Calculated properties

crystal; space group; case; lab value; functional; remark; result
orthorhombic ordered Zr0.5Hf0.5Si2; F222; -; -; GGA-PBE; -; electronic DOS in a window of about ±0.2 eV centered on the Fermi energy 0.318 states/eV per atom
monoclinic TiTaMo4; P2/m; (001) in-plane biaxial strain of +1.5%, no out-of-plane cell relaxation; -; DFT-LDA; -; "electronic DOS in a window of about ±0.2 eV centered on the Fermi energy 0.746 states/eV per atom; strain energy per atom 11.82 meV per atom; average in-plane stress (tensile positive) 7.796 GPa"
hexagonal CuCd4As3; P-6m2; at 6 GPa; -; DFT-LDA; -; electronic DOS in a window of about ±0.2 eV centered on the Fermi energy 0.355 states/eV per atom
In2SbBi; P4mm; -2.4% biaxial strain in the (110) plane; -; PBE+D3(BJ); doubtful; "electronic DOS in a window of about ±0.2 eV centered on the Fermi energy 0.366 states/eV per atom; strain energy per atom 6.982 meV per atom"
KCuCrN2; P-4m2; -; -; GGA-PBE; -; "electronic DOS in a window of about ±0.2 eV centered on the Fermi energy 0.301 states/eV per atom; spin polarization near the Fermi level 96.74 %; maximum atom-resolved spin moment 2.384 μB"
orthorhombic LiTi3O4; Cmmm; at 10 GPa; -; DFT-LDA; -; electronic DOS in a window of about ±0.2 eV centered on the Fermi energy 0.409 states/eV per atom
tetragonal FeCo3PtNi3; P4mm; -1% [001] uniaxial strain; -; BLYP; -; "electronic DOS in a window of about ±0.2 eV centered on the Fermi energy 1.038 states/eV per atom; spin polarization near the Fermi level -65.69 %; maximum atom-resolved spin moment 2.719 μB"
trigonal Ge2BiGaTe5; P3m1; +3% [1-100] uniaxial strain, lateral dimensions fixed; -; DFT-LDA; doubtful: the cells may differ in a second way, such as a distortion that only some of them made, so their differences needn't come from the stated change; electronic DOS in a window of about ±0.2 eV centered on the Fermi energy 0.357 states/eV per atom
Ta2Si3C5; I-4m2; +1.6% biaxial strain in the (001) plane; -; r²SCAN; -; electronic DOS in a window of about ±0.2 eV centered on the Fermi energy 0.401 states/eV per atom
tetragonal Sr2RuNbO6; I4/m; -; -; GGA-PBEsol; -; "electronic DOS in a window of about ±0.2 eV centered on the Fermi energy 0.359 states/eV per atom; spin polarization near the Fermi level -69.81 %; maximum atom-resolved spin moment 0.696 μB"
orthorhombic TiNiGeSi; Pmn21; -; -; revPBE; -; electronic DOS in a window of about ±0.2 eV centered on the Fermi energy 0.354 states/eV per atom
hexagonal Au2In; P63/mmc; constrained to the Cu2In lattice; -; GGA-PBEsol; -; electronic DOS in a window of about ±0.2 eV centered on the Fermi energy 0.150 states/eV per atom
cubic ordered Mo0.5W0.5Co2; F-43m; -; -; GGA-PBEsol; -; "electronic DOS in a window of about ±0.2 eV centered on the Fermi energy 1.684 states/eV per atom; spin polarization near the Fermi level -12.13 %; maximum atom-resolved spin moment 0.358 μB"
tetragonal MoGeSi; I4mm; biaxially strained by -1% in the (001) plane; -; r²SCAN; -; electronic DOS in a window of about ±0.2 eV centered on the Fermi energy 0.093 states/eV per atom
TaWS4; -; two-dimensional (2D) nanosheet, biaxial strain ε∥ = +2.4%; -; GGA-PBE; -; "electronic DOS in a window of about ±0.2 eV centered on the Fermi energy 0.374 states/eV per atom; strain energy per atom 17.37 meV per atom; average in-plane stress σ2D (+ tensile, − compressive) 3.553 N/m"
α-tin; Fd-3m; -; "C11 = 69 GPa (semiconducting form), C12 = 29 GPa (diamond), C44 = 36.2 GPa (gray tin); Sn (β (tetragonal), I41/amd): shear modulus = 20.6 GPa; Sn (β, I41/amd): Young's modulus = 49.9 GPa (293 K)"; GGA-PBEsol; -; "electronic DOS in a window of about ±0.2 eV centered on the Fermi energy 0.067 states/eV per atom; Voigt–Reuss–Hill shear modulus 22.10 GPa; Young's modulus (Voigt–Reuss–Hill average) 56.25 GPa; elastic tensor component C11 61.85 GPa; elastic tensor component C12 30.87 GPa; elastic tensor component C44 28.05 GPa"
SnTe; R-3m; on the lattice of GeTe; -; GGA-PBE; doubtful; electronic DOS in a window of about ±0.2 eV centered on the Fermi energy 0.138 states/eV per atom
hexagonal AsTe; P63/mmc; wurtzite input cell; -; GGA-PBE; doubtful; electronic DOS in a window of about ±0.2 eV centered on the Fermi energy 0.610 states/eV per atom
Ta3Mo3N4; P4mm; +1% uniaxial strain along [110]; -; GGA-PBEsol; -; electronic DOS in a window of about ±0.2 eV centered on the Fermi energy 0.347 states/eV per atom
TaMo; Pm-3m; -; -; AM05; -; "electronic DOS in a window of about ±0.2 eV centered on the Fermi energy 0.592 states/eV per atom; mean Fermi velocity ⟨vF⟩ 7.976 10⁵ m/s"
hexagonal MoRu; P-6m2; (0001) in-plane biaxial strain of +1.6%, no out-of-plane cell relaxation; -; GGA-PBEsol; -; "electronic DOS in a window of about ±0.2 eV centered on the Fermi energy 0.972 states/eV per atom; mean Fermi velocity ⟨vF⟩ 4.726 10⁵ m/s; strain energy per atom 15.50 meV per atom; average in-plane stress (tensile positive) 10.50 GPa"
copper (Cu); -; -; shear modulus = 48 GPa (fcc), Young's modulus = 130 GPa (fcc), Poisson's ratio = 0.34 (polycrystal, 295 K), longitudinal speed of sound = 5.01 km/s (298 K); r²SCAN; -; "electronic DOS in a window of about ±0.2 eV centered on the Fermi energy 0.285 states/eV per atom; mean Fermi velocity ⟨vF⟩ 11.41 10⁵ m/s; Voigt–Reuss–Hill shear modulus 58.15 GPa; Young's modulus (Voigt–Reuss–Hill average) 155.9 GPa; polycrystalline Poisson's ratio ν (Hill average) 0.341; polycrystalline longitudinal elastic wave velocity vl 5.107 km s⁻¹"
hexagonal CoCuPt; P63/mmc; constrained to the CoCuIn lattice; -; GGA-PBE; -; "electronic DOS in a window of about ±0.2 eV centered on the Fermi energy 1.406 states/eV per atom; spin polarization near the Fermi level -72.63 %; maximum atom-resolved spin moment 2.033 μB"
cubic zinc metatitanate (ZnTiO3); Pm-3m; -; -; GGA-PBE; doubtful; electronic DOS in a window of about ±0.2 eV centered on the Fermi energy 0.089 states/eV per atom
trigonal Sn2CdSeTe2; P3m1; constrained to the Sn2GeSeTe2 lattice; -; GGA-PBEsol; doubtful; electronic DOS in a window of about ±0.2 eV centered on the Fermi energy 0.104 states/eV per atom
CuInTe2; R3m; +1.6% biaxial strain in the (0001) plane; -; GGA-PBE; -; electronic DOS in a window of about ±0.2 eV centered on the Fermi energy 0.118 states/eV per atom
tetragonal TmAg2B2C; I4/mmm; constrained to the TmNi2B2C lattice; -; GGA-PBE; -; "electronic DOS in a window of about ±0.2 eV centered on the Fermi energy 1.257 states/eV per atom; spin polarization near the Fermi level -78.41 %; maximum atom-resolved spin moment 1.357 μB"
tetragonal cupric iodide (CuI2); P4/mmm; -; -; LDA (VWN); doubtful; electronic DOS in a window of about ±0.2 eV centered on the Fermi energy 0.592 states/eV per atom
HfNbSe4; -; two-dimensional (2D) nanosheet; -; MS2; -; electronic DOS in a window of about ±0.2 eV centered on the Fermi energy 0.380 states/eV per atom
tetragonal Mn6AgZnN2; P4/mmm; +3% [110] uniaxial strain; -; RPBE; -; "electronic DOS in a window of about ±0.2 eV centered on the Fermi energy 0.876 states/eV per atom; spin polarization near the Fermi level 2.27 %; maximum atom-resolved spin moment 3.017 μB"
rhombohedral tantalum ditelluride (TaTe2); R-3m; +3% [11-20] uniaxial strain, lateral dimensions fixed; -; DFT-LDA; -; "electronic DOS in a window of about ±0.2 eV centered on the Fermi energy 0.653 states/eV per atom; mean Fermi velocity ⟨vF⟩ 4.759 10⁵ m/s; strain energy per atom 7.989 meV per atom; uniaxial stress σ (positive in tension) 3.184 GPa"
B2 TiRh; -; -; -; GGA-PBEsol; -; "electronic DOS in a window of about ±0.2 eV centered on the Fermi energy 1.381 states/eV per atom; mean Fermi velocity ⟨vF⟩ 3.503 10⁵ m/s"